DFT results

r²SCAN predicts that Zn2PdHf2 in P4/mbm has a volume of 17.1 Å³ per atom. r²SCAN gives Pd3FeMn in C2/m a volume of 14.4 Å³ per atom. r2SCAN+rVV10 gives ZnCl6 in P-1 a volume of 23.6 Å³ per atom. r2SCAN+rVV10 gives CaLaAuTe3 in P21/m a volume of 31.6 Å³ per atom. r²SCAN gives PtIrMoV in Pmmm a volume of 14.4 Å³ per atom. r²SCAN gives silver chromate in I-42m a volume of 17.1 Å³ per atom. In the lab, Ag2CrO4 (Pnma) shows a volume of 13.99 Å³/atom (diffraction). r²SCAN gives Pt2ZrY in P2_1/m a volume of 20.6 Å³ per atom. r2SCAN+U gives V2GaO5 in P-1 a volume of 10.3 Å³ per atom. r²SCAN gives TiLaRbO4 in P4/nmm a volume of 14.8 Å³ per atom. r²SCAN predicts that LaNi5Zn7 in Imm2 has a volume of 13.9 Å³ per atom. r2SCAN+rVV10 gives RaSrMgP2 in Cmc21 a volume of 29.2 Å³ per atom. r2SCAN+rVV10 gives lanthanum(III) selenide in R-3c a volume of 33.2 Å³ per atom. r²SCAN predicts that GaPd2Sc4 in R-3m has a volume of 19.9 Å³ per atom. r2SCAN+rVV10 predicts that N2TeS2 in C2/m has a volume of 23.5 Å³ per atom. r²SCAN predicts that Co4Al11 in P-1 has a volume of 13.5 Å³ per atom. r2SCAN+U gives NpCrSr2O6 in P-1 a volume of 13.4 Å³ per atom. r2SCAN+rVV10 predicts that Tl2ThPuSe4 in P2/m has a volume of 30.4 Å³ per atom. r²SCAN gives InBaGe2 in Pnma a volume of 28.2 Å³ per atom. r²SCAN predicts that Y2CS in P6_3/mmc has a volume of 19.2 Å³ per atom. r2SCAN+rVV10 predicts that AgCs2GeCl5 in Cmc2_1 has a volume of 30.8 Å³ per atom. r²SCAN predicts that Zr4C2Sb in Cmcm has a volume of 17.3 Å³ per atom. r²SCAN predicts that GaNiSr6 in Amm2 has a volume of 43.0 Å³ per atom. r²SCAN predicts that Ga4Ti3Hf2 in P2_1/c has a volume of 17.3 Å³ per atom. r2SCAN+rVV10 gives BaRhBiSb in Cmcm a volume of 28.2 Å³ per atom. r2SCAN+rVV10 gives Sr2SnSbS5 in Cmc21 a volume of 25.1 Å³ per atom. r²SCAN gives SnPdGd in Pnma a volume of 22.5 Å³ per atom. Experiment gives it a volume of 22.08 Å³/atom (diffraction). r²SCAN predicts that CuPtBa6 in P-31c has a volume of 51.3 Å³ per atom. r²SCAN gives CoSc2As in Amm2 a volume of 17.7 Å³ per atom. r2SCAN+rVV10 predicts that TlSO2Br in Pmmn has a volume of 22.6 Å³ per atom. r2SCAN+rVV10 gives Ni2AsSe2 in P63/mmc a volume of 16.7 Å³ per atom. r2SCAN+U gives K(UO2)2(C2O4)2(OH)·2H2O in P2_1/m a volume of 13.4 Å³ per atom. r²SCAN gives Pt4Rh7Ru in P-3m1 a volume of 14.2 Å³ per atom.